Calculated properties

Q: What does PBE+D3(BJ) give for Pb2CaI6 (space group P3m1) (-0.75% biaxial strain in the (0001) plane)?
A: The volume is 40.7 Å³ per atom.

Q: What does PET-OMat-S (machine-learned potential) give for Mg₂Na₄S₃Se (space group Fmm2) (+1.5% uniaxial strain along [010])?
A: The volume is 26.3 Å³ per atom.

Task: estimate the MACE-MPA-0 (machine-learned potential) result for Hg5Se4Te (space group I-4m2) (+0.5% uniaxial strain along [100]).
Answer: volume 32.3 Å³ per atom

Task: estimate the PET-MAD-S 1.6 (machine-learned potential) result for Ag₂AuCuIn (space group R3m) (at 6 GPa).
Answer: volume 16.5 Å³ per atom

Q: What does DFT (PBEsol) give for Al₄NbSb₄Sc₂V (space group C222)?
A: The volume is 19.0 Å³ per atom.

Q: What does DFT (PBE) give for NbRu₄Ta₃ (space group I4/mmm) (at 8 GPa)?
A: The volume is 15.6 Å³ per atom.

When unstrained Pt (Fm-3m) is measured, the volume is 15.08 Å³/atom (diffraction).
Q: What does PET-OMAD-S (machine-learned potential) give for face-centered cubic Pt (-1.5% biaxial strain in the (001) plane)?
A: The volume is 14.9 Å³ per atom.

Q: What does rev-vdW-DF2 give for MoO₆W (space group Pm) (+2% biaxial strain in the (001) plane)?
A: The volume is 12.9 Å³ per atom.